WMoSSe2Te (space group P3m1) by r2SCAN+D3(BJ) => lattice parameter a 3.320 Å, c lattice constant 26.33 Å
Ga$_4$InBP$_6$ (space group Cm) by HSE06 => lattice parameter a 19.84 Å, unit-cell edge length b 3.799 Å, c lattice constant 6.619 Å, crystallographic density D$_x$ 4.166 g/cm3, mean nearest-neighbour distance 2.244 Å, conventional-cell β 109.4 deg
Au$_2$InSb (space group Pm) by r2SCAN => lattice parameter a 4.144 Å, unit-cell edge length b 3.957 Å, c lattice constant 5.559 Å
In$_3$Ni$_2$ (space group P$\bar{3}$m1), Sc on the Ni site, 16.7% Sc doping by r2SCAN => lattice parameter a 4.508 Å, c lattice constant 5.391 Å, average nearest-neighbor distance at the 11-coordinate dopant site 2.870 Å, relative change in volume per atom 7.832 %
Bi$_2$O$_2$Te (space group I4/mmm), N on the Te site, 1/5 substitution by PBEsol => lattice parameter a 3.915 Å, c lattice constant 12.54 Å, average nearest-neighbor distance at the 22-coordinate dopant site 3.646 Å, relative change in volume per atom -3.258 %
ordered Mg$_{0.2}$Cd$_{0.4}$Hg$_{0.4}$Te (space group R3m) by HSE06 => lattice parameter a 4.632 Å, c lattice constant 56.54 Å, crystallographic density D$_x$ 6.108 g/cm3, mean nearest-neighbour distance 2.829 Å, minimum atomic pair distance r$_{min}$ 2.804 Å
Ni$_2$RhCr (space group F222) by r2SCAN (remark: doubtful) => lattice parameter a 5.100 Å, unit-cell edge length b 5.106 Å, c lattice constant 7.307 Å
Li2BeSn (space group F-43m) by HSE06 => lattice parameter a 6.167 Å, crystallographic density D$_x$ 4.011 g/cm3, mean nearest-neighbour distance 2.670 Å, average bond length from Sn to its 8 closest atoms 2.670 Å
Ru$_2$SrGeAs (space group I4mm), Au on the Ru site, 1/10 substitution by r2SCAN => lattice parameter a 4.233 Å, c lattice constant 10.84 Å, average nearest-neighbor distance at the 4-coordinate dopant site 2.590 Å, relative change in volume per atom 1.121 %
A15 SnNb$_3$ (space group Pm$\bar{3}$n), Fe on the Sn site, 1/8 substitution by PBEsol => lattice parameter a 5.230 Å, average nearest-neighbor distance at the 12-coordinate dopant site 2.834 Å, relative change in volume per atom -1.633 %
ordered BiSbSe$_{0.5}$Te$_{2.5}$ (space group C2/m), Pb on the Bi site, 1/6 substitution by r2SCAN+D3(BJ) => lattice parameter a 7.423 Å, unit-cell edge length b 4.286 Å, c lattice constant 20.59 Å, average nearest-neighbor distance at the 6-coordinate dopant site 3.119 Å, relative change in volume per atom -1.170 %
GaIn$_2$Se$_3$ (space group C2/m), Pb on the Ga site, 1/6 substitution by r2SCAN+D3(BJ) => lattice parameter a 11.49 Å, unit-cell edge length b 4.015 Å, c lattice constant 14.38 Å, average nearest-neighbor distance at the 4-coordinate dopant site 2.864 Å, relative change in volume per atom -0.087 %
Al$_2$Co$_2$NbTi (space group Pm) by r2SCAN => lattice parameter a 2.930 Å, unit-cell edge length b 4.254 Å, c lattice constant 6.794 Å, crystallographic density D$_x$ 6.278 g/cm3, mean nearest-neighbour distance 2.482 Å, average bond length from Nb to its 12 closest atoms 2.786 Å
Ni$_6$HfSi$_4$ (space group P$\bar{6}$m2) by r2SCAN => lattice parameter a 6.524 Å, c lattice constant 3.567 Å
AlGe$_{27}$C$_4$ (space group Cm) by r2SCAN => lattice parameter a 12.64 Å, unit-cell edge length b 15.08 Å, c lattice constant 9.138 Å
FePd6Au5 (space group Cmmm) by PBEsol => lattice parameter a 3.995 Å, unit-cell edge length b 11.95 Å, c lattice constant 7.724 Å, crystallographic density D$_x$ 15.13 g/cm3, mean nearest-neighbour distance 2.730 Å, minimum atomic pair distance r$_{min}$ 2.697 Å
Ta3NbMo4 (space group P4/mmm), Ti substituting for Nb, 1 in 4 by r2SCAN => lattice parameter a 4.543 Å, c lattice constant 6.425 Å, average nearest-neighbor distance at the 8-coordinate dopant site 2.784 Å, relative change in volume per atom -0.396 %
β-HgS (space group F$\bar{4}$3m), N on the S site, 1/16 substitution by r2SCAN => lattice parameter a 5.871 Å, average nearest-neighbor distance at the 4-coordinate dopant site 2.186 Å, relative change in volume per atom -2.887 %
In$_2$ScS$_4$ (space group Imma), Ga on the In site (4-fold site), 1/8 substitution by r2SCAN => lattice parameter a 7.604 Å, unit-cell edge length b 7.661 Å, c lattice constant 11.09 Å, average nearest-neighbor distance at the 4-coordinate dopant site 2.334 Å, relative change in volume per atom -1.131 %
Co$_5$Fe (space group P$\bar{6}$2m), Zn on the Co site (next to 10 Co and 2 Fe), 1/30 substitution by PBEsol => lattice parameter a 4.272 Å, c lattice constant 4.011 Å, average nearest-neighbor distance at the 12-coordinate dopant site 2.493 Å, relative change in volume per atom 0.588 %
PtHfGe (space group P31m) by r2SCAN (remark: doubtful: the cell's symmetry or starting geometry may have kept it from a lower structure) => lattice parameter a 6.723 Å
Zn$_4$SrGe$_3$ (space group P4/mmm), Hf on the Sr site, 25% Hf doping by r2SCAN => lattice parameter a 4.401 Å, c lattice constant 7.880 Å, average nearest-neighbor distance at the 16-coordinate dopant site 3.387 Å, relative change in volume per atom -0.875 %
Ag$_3$AsO$_4$ (space group P$\bar{4}$3n), Hg on the Ag site, 1/12 substitution by r2SCAN => lattice parameter a 6.162 Å, average nearest-neighbor distance at the 4-coordinate dopant site 2.397 Å, relative change in volume per atom 1.108 %
ScAuO3 (space group Cmmm), Co substituting for Au (site 2 of 2), 1 in 6 by r2SCAN => lattice parameter a 8.017 Å, unit-cell edge length b 9.941 Å, c lattice constant 3.151 Å, average nearest-neighbor distance at the 4-coordinate dopant site 1.832 Å, relative change in volume per atom -2.325 %
ordered Hf$_{0.75}$Zr$_{0.25}$N (space group P$\bar{6}$m2) by r2SCAN => lattice parameter a 3.147 Å, c lattice constant 10.86 Å
Y3Sc2AlPN5 (space group P1), far pair by r2SCAN => lattice parameter a 6.745 Å, unit-cell edge length b 6.771 Å, c lattice constant 7.908 Å, shortest P–P distance 4.198 Å
In$_3$MgSr$_4$ (space group R$\bar{3}$m) by r2SCAN => lattice parameter a 5.769 Å, c lattice constant 28.28 Å, crystallographic density D$_x$ 4.396 g/cm3, mean nearest-neighbour distance 3.491 Å, average bond length from Sr to its 8 closest atoms 3.535 Å
Mn$_2$MgF$_6$ (space group R$\bar{3}$) by r2SCAN => lattice parameter a 5.566 Å, c lattice constant 15.03 Å, crystallographic density D$_x$ 3.067 g/cm3, mean nearest-neighbour distance 1.997 Å, minimum atomic pair distance r$_{min}$ 1.985 Å
CuH$_6$N$_2$Br (space group C2/c) by r2SCAN+D3(BJ) => lattice parameter a 6.732 Å, unit-cell edge length b 12.58 Å, c lattice constant 5.651 Å [expt.: a = 6.602, b = 12.879, c = 5.861 Å (single crystal, 100 K, single-crystal diffraction, on the paper's own axes)]
Ga2AlAs3 (space group C2), Ge substituting for As (site 2 of 3), 1 in 24 by r2SCAN => lattice parameter a 12.69 Å, unit-cell edge length b 5.681 Å, c lattice constant 8.005 Å, average nearest-neighbor distance at the 4-coordinate dopant site 2.423 Å, relative change in volume per atom 0.119 %
Cr$_3$W$_5$N$_8$ (space group P3m1), Ti on the Cr site (site 1 of 3), 8.33% Ti doping by r2SCAN => lattice parameter a 2.979 Å, c lattice constant 23.58 Å, average nearest-neighbor distance at the 4-coordinate dopant site 1.903 Å, relative change in volume per atom 0.401 %
A15 AlNb$_3$, Ni on the Al site, 1/8 substitution by r2SCAN => lattice parameter a 5.169 Å, average nearest-neighbor distance at the 12-coordinate dopant site 2.867 Å, relative change in volume per atom -0.812 %